First-principles data

rVV10 predicts that SnPF (#187) has a calculated band gap of 0.00 eV.
PET-MAD-S 1.6 (machine-learned potential) predicts that a two-dimensional crystal of SnPtSe4 (-1% in-plane biaxial strain) has a strain energy per atom of 2.289 meV atom⁻¹ and a mean in-plane stress (σxx + σyy)/2 (negative in compression) of -0.894 N/m.
MACE-MPA-0 (machine-learned potential) gives In3AsSb2 (#44) (+1.5% strain applied along the [100] axis) a cell volume per atom of 34.1 Å3/atom.
r²SCAN predicts that Sn2PbSi5 (#35) ((001) plane strained biaxially by -2%) has a calculated band gap of 0.00 eV.
PET-MAD-S 1.6 (machine-learned potential) predicts that cesium hexachlorotungstate(IV) (#225) (same cell size and shape as Rb2WCl6) has a bulk modulus K of 23 GPa.
GGA-PBEsol gives RuIrCuAl (#99) a lowest Γ-point phonon frequency excluding acoustic modes (imaginary reported as negative) of 155.4 cm-1.
r²SCAN predicts that ordered ZnSe0.5Te0.5 (#160) has a cell volume per atom of 25.6 Å3/atom.
revPBE gives PbCaO2 (#51) a lowest Γ-point phonon frequency excluding acoustic modes (imaginary reported as negative) of 73.30 cm-1.
GGA-PBE gives PdNiAg2 (#47) ((010) plane strained biaxially by +0.8%) (remark: doubtful) a DOS near EF (about ±0.2 eV) of 0.980 states/eV per atom and a spin polarisation of the electronic states near the Fermi level of -57.64 %.
GGA-PBE predicts that LiCaAlAs2 (#47) has an a of 3.974 Å, a cell parameter along the b axis of 5.099 Å, a c-axis length of 6.642 Å, a crystallographic density Dx of 2.762 g/cc and a nearest-neighbor distance averaged over all atoms of 2.678 Å.
GFN1-xTB (tight binding) gives ordered Sn0.5Ge0.125Si0.375 (#6) a cell volume per atom of 27.1 Å3/atom.
GGA-PBE gives MgZn2SSe2 (#164) a bulk modulus K of 71 GPa.
In experiments on CoFe (Pm-3m) at ambient pressure, the volume is 11.66 Å³/atom (diffraction). EAM (force field) gives CoFe (Cmmm) (at 4 GPa) a cell volume per atom of 11.1 Å3/atom.
GFN1-xTB (tight binding) predicts that GaAl2P2As (Imm2) (+4.5% shear strain between [001] and [100]) has a lowest Γ-point phonon frequency excluding acoustic modes (imaginary reported as negative) of 82.65 cm-1.
GGA-PBE gives Cd3SeTe2 (P3m1) a bulk modulus K of 38 GPa.
Measurements on Ga2O3 (C2/m) find a band gap of 4.9 eV (direct). PBE+D3(BJ) gives δ-gallium oxide a calculated band gap of 2.24 eV.
MACE-MPA-0+D3(BJ) (machine-learned potential) predicts that ordered NaCl0.5Br0.5 (#166) has a cell volume per atom of 23.8 Å3/atom.
r²SCAN predicts that NbMoTiVSi4 (#25) ((010) plane strained biaxially by +1.2%) has a DOS near EF (about ±0.2 eV) of 0.501 states/eV per atom.
optB88-vdW predicts that Zr2SSe3 (P-3m1) (P-3m1 order with 25% unlike pairs) (remark: doubtful: it includes the strain energy of another functional's geometry) has a formation energy per atom of -1.54 eV per atom.
r²SCAN gives strontium aluminum tantalate (#123) ((001) plane strained biaxially by +0.5%) a calculated band gap of 1.42 eV.
In experiments on unstrained Si3N4 (P63/m), the volume is 10.42 Å³/atom (diffraction). GGA-PBEsol gives γ-Si3N4 (Fd-3m) (-0.5% biaxial strain in the (001) plane) a cell volume per atom of 8.2 Å3/atom.
AM05 predicts that rock-salt indium nitride has a Hill-averaged shear modulus GH of 102.1 GPa, a VRH Young's modulus of 256.2 GPa, an elastic stiffness constant C11 of 278.8 GPa, an elastic stiffness constant C12 of 122.1 GPa, an elastic stiffness constant C44 of 121.9 GPa and a ν_VRH of 0.255.
PET-OMat-S (machine-learned potential) gives iron(III) telluride (#163) a Hill-averaged shear modulus GH of 38.69 GPa, a VRH Young's modulus of 98.78 GPa, an elastic stiffness constant C11 of 140.8 GPa, an elastic stiffness constant C12 of 60.58 GPa, an elastic stiffness constant C13 of 46.66 GPa and an elastic stiffness constant C33 of 92.95 GPa.
BLYP gives bismuth arsenide (#160) (remark: doubtful: it relaxed to a cell whose proportions differ from the given one's by over 8%) a lowest Γ-point phonon frequency excluding acoustic modes (imaginary reported as negative) of 135.3 cm-1.